Computed values

MgAgGaTe₃ (magnesium silver gallium telluride) (Cm, No. 8)
functional: HSE06
calculated smallest direct gap: 1.054 eV

Mg₂YBiO₆ (magnesium yttrium bismuth oxide) (R3, No. 146)
functional: HSE06
calculated smallest direct gap: 3.724 eV

CaSc2Te4 (I422)
functional: HSE06
calculated smallest direct gap: 1.550 eV

HfO (P-62m)
functional: HSE06
remark: doubtful
calculated smallest direct gap: 0.465 eV

TiSn3S8 (P3m1), +1% uniaxial strain along [1-100]
functional: rev-vdW-DF2
calculated smallest direct gap: 0.585 eV

C22H19NOSe (P1), at 2 GPa
functional: HSE06+D3(BJ)
remark: doubtful: the cell isn't fully relaxed
calculated smallest direct gap: 3.063 eV

Sr₂SnO₄ (strontium tin oxide) (P4₂/ncm, No. 138), ε = +1% along [001], all other strain components zero
functional: r²SCAN
calculated smallest direct gap: 3.479 eV
experiment: unstrained Sr2SnO4 (Cmce): optical gap = 4.6 eV (roughly, at an unstated temperature, by optical absorption)

SrPbO2 (P-3m1)
functional: LDA
calculated smallest direct gap: 0.980 eV